Calculated properties

Compound  Space group  Functional  Atomic volume [A^3/atom]  expt.
B2 PdAl  -  MEAM (force field)  13.2  -
icosahedral boron arsenide (B₆As)  -  r²SCAN+D4  9.2  -
hafnium(III) nitride (HfN)  P6₃/mmc  GGA-PBEsol  11.4  HfN (Fm-3m): volume = 11.53 Å³/atom (diffraction)
rubidium hexachlorotellurate(IV) (Rb₂TeCl₆)  Fm3̄m  r²SCAN  30.4  volume = 29.77 Å³/atom (diffraction)
ordered CdTe₀.₅S₀.₅  P4̄m2  GGA-PBEsol  29.2  -
magnesium monoxide (MgO)  -  MACE-MPA-0 (machine-learned potential)  9.6  volume = 9.34 Å³/atom (296 K, diffraction)
Ni₃Fe₂Mn  P2/m  GGA-PBEsol  10.8  -
ordered Cs₀.₅K₁.₅AgBi  Pm  GGA-PBEsol  36.4  -
Pb₂Rh  I4/mcm  PET-OMat-S (machine-learned potential)  23.0  volume = 21.64 Å³/atom (diffraction)
Zn₂HgS₂Se  Imm2  Stillinger-Weber (force field)  22.5  -
In₃PSb₂  Pmm2  GGA-PBEsol  31.3  -
NbBiTe₄  Pmn2₁  GGA-PBEsol  30.3  -
Mo₂Ta₂C₃  Cm  PET-OMat-S (machine-learned potential)  11.9  -
MoSeTe  R3m  r²SCAN+D3(BJ)  22.8  -
ordered Al₁.₅In₀.₅S₃  R3  GGA-PBEsol  18.2  -
ordered Hf₀.₂₅Zr₀.₅Ti₀.₂₅O₂  I4̄2m  GGA-PBEsol  10.8  -